Computed values

PET-OMat-S (machine-learned potential) run on RuCo2AlC (P4/mmm) finished: E_form = -0.22 eV per atom
DFT-LDA run on Cd4Zn3S4Se3 (R3m), neutral Zn vacancy (next to 4 S), 42-atom cell, from the pure elements (remark: doubtful: it includes the strain energy of another functional's geometry) finished: formation energy = 3.98 eV
r2SCAN+rVV10 run on tetragonal Ga2Se2Te (I41md, no. 109), Hg at the Ga position (Hg_Ga), 1 in 16 (remark: doubtful: it includes the strain energy of another functional's geometry) finished: substitution energy = 1.82 eV
DFT-LDA run on brookite titanium dioxide, (010) facet, 13.8 Å film (remark: doubtful: it includes the strain energy of another functional's geometry) finished: surface energy γ = 1.19 J m-2 [experiment: TiO2 (brookite, Pbca): mean surface energy 1 J/m² (calorimetry)]
MS-B86bl run on Ca6As3O2 (I4/mmm), neutral Ca interstitial, 33-atom cell, from the pure elements (remark: doubtful: it includes the strain energy of another functional's geometry) finished: formation energy = -1.01 eV
SevenNet-l3i5 (machine-learned potential) run on Au4Ag5In (C2/m), (100) surface, 14.5 Å film finished: surface energy γ = 0.90 J m-2
HSE run on HfCoGe2 (P4/nmm) finished: average DOS within approximately ±0.4 eV of the Fermi level = 0.303 states/eV per atom
r²SCAN run on tetragonal Ti8Ru3Pd (P4/mmm, no. 123), neutral Ti vacancy (V_Ti) (site 3 of 4), 48-atom cell finished: average DOS within approximately ±0.4 eV of the Fermi level = 0.871 states/eV per atom
r2SCAN+D3(BJ) run on Zr6AlGa2N3 (C2/m) finished: average DOS within approximately ±0.4 eV of the Fermi level = 0.350 states/eV per atom, energy of mixing ΔE_mix (reference states: Zr2GaN and Zr2AlN, both in space group R-3m) = 4.875 meV/atom
AFQMC run on wurtzite AlAs (P63mc) finished: atomisation energy per atom = 3.901 eV per atom [experiment: AlAs (F-43m): cohesive energy 178.1 kcal/mol (atomization energy per formula unit)]
r²SCAN run on B27 titanium monosilicide finished: cell parameter a = 6.504 Å, b lattice parameter = 3.635 Å, c lattice constant = 4.987 Å, mass per unit volume = 4.279 g/cc, nearest-neighbor distance averaged over all atoms = 2.476 Å, minimum distance between any two atoms = 2.390 Å [experiment: a = 6.55, b = 3.64, c = 4.99 Å (published cell of synthetic TiSi, on the paper's own axes), density 4.21 g/cm³ (X-ray)]
PET-OMat-S (machine-learned potential) run on cubic palladium diselenide (PdSe2) (Pa-3, no. 205), (010) facet, 9.0 Å film finished: surface energy γ = 0.21 J m-2
DFT-LDA run on SrPb2Te3 (P-3m1) finished: hole effective mass (harmonic mean over directions) = 0.248 m_e
HSE run on monoclinic AgGaSTe (Cc, no. 9), Zn at the Ga position (Zn_Ga), 1 in 8 finished: computed largest gap near EF = 1.548 eV, computed HOMO-LUMO gap = 0.000 eV
HSE06+D3(BJ) run on monoclinic VPtS4 (C2/m, no. 12) finished: magnetization M = 0.17 μ_B/atom
GGA-PBEsol run on rhombohedral ordered In0.2Ga0.8P0.8As0.2 (R3m, no. 160), (11-20) facet, 7.9 Å film finished: valence band maximum below the vacuum level = 5.26 eV
HSE run on cubic AuCr4GaS8 (F-43m, no. 216) (remark: not the ground state) finished: computed largest gap near EF = 0.811 eV, computed HOMO-LUMO gap = 0.811 eV, largest local spin magnetic moment μ_spin = 3.069 μB
GGA-PBEsol run on tetragonal titanium orthosilicate (TiSiO4) (P-421m, no. 113) finished: E_form = -2.88 eV per atom
HSE run on GaAl5P6 (P31m) finished: computed largest gap near EF = 2.504 eV, computed HOMO-LUMO gap = 2.504 eV
r2SCAN+D3(BJ) run on 2Ha-tantalum diselenide, La at the Ta position (La_Ta), 1 in 8 finished: cell parameter a = 3.543 Å, c lattice constant = 12.98 Å, ⟨dNN⟩ (dopant site, 6-fold coordination) = 2.835 Å, relative variation of the volume per atom = 5.775 %
HSE run on tetragonal Na3AuO2 (P42/mnm, no. 136), (100) facet, 14.5 Å film finished: computed minimum direct band gap = 2.613 eV
GGA-PBEsol run on Cd3Zn2S2Te3 (R3m) finished: lowest Γ-point phonon frequency excluding acoustic modes (imaginary reported as negative) = 21.40 cm⁻¹
HSE run on Ge5Si (C2/m) finished: cell parameter a = 13.22 Å, b lattice parameter = 3.992 Å, c lattice constant = 11.27 Å, mass per unit volume = 4.831 g/cc, nearest-neighbor distance averaged over all atoms = 2.423 Å, lattice parameter β (conventional cell) = 115.2 degrees
MACE-MPA-0 (machine-learned potential) run on tetragonal MgSc5Ni4 (P4/mmm, no. 123) finished: elastic tensor component C44 = 39.69 GPa, ν_VRH = 0.294, longitudinal sound speed in the polycrystalline material = 5.324 km/s, isotropic aggregate VS = 2.873 km/s, Debye temperature derived from elastic moduli = 367.9 K